Calculated properties

formula & space group & system & lab value & method & result \\
\hline
chalcopyrite AgAlSe$_{2}$ & I$\bar{4}$2d & - & band gap 2.5 eV & PBE0 & calculated max. energy gap near E$_{F}$ 2.957 eV; calculated HOMO-LUMO gap 2.957 eV \\
(0 1 0) intermetallic Sr$_{2}$CaAu surface & Pnma & 15.5 Å thick film & - & r²SCAN & work function φ 2.56 eV \\
ordered PbZr$_{0.5}$Ti$_{0.5}$O$_{3}$ & Cm & point defect Va$_\text{O}^{×}$ (next to 1 Pb, 1 Ti and 1 Zr), cell size N$_{atoms}$ = 40 & - & HSE & mean outward relaxation of the nearest neighbours around the defect -0.015 Å; largest displacement magnitude among host-lattice atoms 0.281 Å \\
Y$_{3}$IrCuNiAl$_{3}$ & P$\bar{6}$ & - & - & OFR2 & mean atomic volume 18.6 A^3/atom \\
InGa4P2Sb3 & R3m & (11-20) surface, 8.4 Å film & - & r²SCAN & E$_{vac}$ − E$_{CBM}$ 3.94 eV \\
ScNiSn & P-62m & neutral Ni vacancy (next to 3 Sc and 6 Sn), 27-atom cell & - & HSEsol & DOS near E$_{F}$ (about ±0.4 eV) 0.322 states/eV per atom \\
CsCuS & Cmcm & Cl substituting for S, 1 in 12 & - & r²SCAN+rVV10 & net μ$_{spin}$ per cell 1 Bohr magnetons; maximum site-projected spin moment 0.128 Bohr magnetons \\
intermetallic ScV$_{3}$Ir$_{12}$ & Im$\bar{3}$m & - & - & PET-OMat-S (machine-learned potential) & transverse elastic wave velocity in the polycrystal 3.163 km s⁻¹; θ$_{D}$ from the mean sound velocity 429.2 K \\